* Ni₂RuSi₆ (space group P3̄m1, No. 164): GGA-PBE electronic density of states near the Fermi level (within about 0.2 eV) 0.255 states/eV per atom
* TiZrPbSrO₆ (space group P4mm, No. 99): GGA-PBEsol E_form -2.90 eV atom⁻¹
* BiSbIBr₅, sheet, in-plane strain: +1.5%, biaxial: HSE06@PBE (remark: doubtful) IP 7.33 eV
* VTaSc₂O₈ (space group I4̄, No. 82), (001) plane strained biaxially by -3%: r²SCAN (remark: doubtful) reciprocal of the direction-averaged inverse hole effective mass 2.251 mₑ, E_strain 26.81 meV per atom
* Ti₃ZrO₈ (space group Pm, No. 6): MACE-MPA-0 (machine-learned potential) (remark: doubtful) average volume per atom 18.4 Å³/atom
* YLaNa₂O₄ (space group C2/m, No. 12): HSE06@PBE calculated Eg^dir 5.696 eV
* 4H-Ge: rSCAN average volume per atom 23.0 Å³/atom; vs experiment: Ge (Fd-3m): volume 22.63 Å³/atom (diffraction)
* Sn₃CaBa₂O₉ (space group P4/mmm, No. 123): LDA (remark: doubtful: the gap is so narrow that the bands may be inverted) reciprocal of the direction-averaged inverse hole effective mass 1.199 mₑ
* MoWGeSi₃ (space group Pm, No. 6), (001) plane strained biaxially by +2%: PET-MAD-S 1.6 (machine-learned potential) E_strain 14.63 meV per atom, average in-plane stress (σxx + σyy)/2 (tensile > 0) 8.312 GPa
* Ti₄TaC₅ (space group R3̄m, No. 166), -1.5% uniaxial deformation along [0001]: PET-MAD-S 1.6 (machine-learned potential) average volume per atom 10.3 Å³/atom
* CdI2-type MgI₂, (0001) plane strained biaxially by +0.8%: optB88-vdW calculated Eg^dir 3.498 eV
* Sc₂O₂Se (space group I4/mmm, No. 139): WC average volume per atom 14.4 Å³/atom
* Ti₂La₃N₃O₄ (space group I4̄m2, No. 119): GGA-PBEsol a-axis lattice constant 3.904 Å, lattice constant c 20.53 Å, ρ 6.563 g/cc, nearest-neighbor distance averaged over all atoms 2.132 Å, shortest N–neighbor distance in the first coordination shell 1.917 Å, distance from N to its farthest first-shell neighbor 1.956 Å
* rhombohedral CuScO₂: GGA-PBEsol calculated bandgap 2.21 eV; vs experiment: optical gap 3.88 eV (3-layer polytype, powder, UV-vis absorption spectra)
* GaAlAsSb (space group R3m): PBE+D3(BJ) average volume per atom 25.7 Å³/atom
* ScIn₃N₄ (space group P3m1, No. 156), in the unit cell of In₃AlN₄: LDA electron effective mass 0.13 mₑ